With r²SCAN, we obtain for La3AuGa2 in No. 123 a cell volume per atom of 26.9 A^3/atom. With GGA-PBEsol, we obtain for PdBaAs in P-6m2 a cell volume per atom of 25.3 A^3/atom. Measurements on unstrained LaCuSi (P63/mmc) find a volume of 21.41 Å³/atom (diffraction). Calculations on LaCuSi in P63/mmc (-3% uniaxial strain along [11-20]) with PET-OMat-S (machine-learned potential) yield a cell volume per atom of 21.2 A^3/atom. With HSE06+D3(BJ), we obtain for Hf2TiSe6 in No. 164 a cell volume per atom of 22.6 A^3/atom. With DFT-LDA, we obtain for Mg4SSe3 in No. 221 (at 3 GPa) a cell volume per atom of 18.2 A^3/atom. With HSE, we obtain for Ba2MgS2Br2 in No. 139 a cell volume per atom of 29.3 A^3/atom. With r²SCAN, we obtain for RbTlPdF3Br in No. 6 (-1% biaxial strain in the (001) plane) a cell volume per atom of 22.1 A^3/atom. Calculations on In2GaAl2Sb5 in No. 160 with HISS yield a cell volume per atom of 31.0 A^3/atom. With r²SCAN, we obtain for Li2MgGeSe2S2 in No. 5 a cell volume per atom of 22.6 A^3/atom. Calculations on ScInSe2O6F2 in Pm with GGA-PBEsol yield a cell volume per atom of 14.6 A^3/atom. Calculations on PtPdAgMg in No. 47 with PET-OMAD-S (machine-learned potential) yield a cell volume per atom of 15.4 A^3/atom. Calculations on BaCuSb in No. 63 with GGA-PBEsol yield a cell volume per atom of 28.0 A^3/atom.